DFT results

Formula & Space group & Method & Result & observed \\
\hline
Rb2LiFeF6 & Fm-3m & r²SCAN+U & ΔH$_{f}$ -2.98 eV atom⁻¹ & - \\
K$_{2}$O$_{4}$W & C2/m & DFT-r2SCAN & V/N 18.3 Å3/atom & volume = 18.36 Å³/atom (diffraction) \\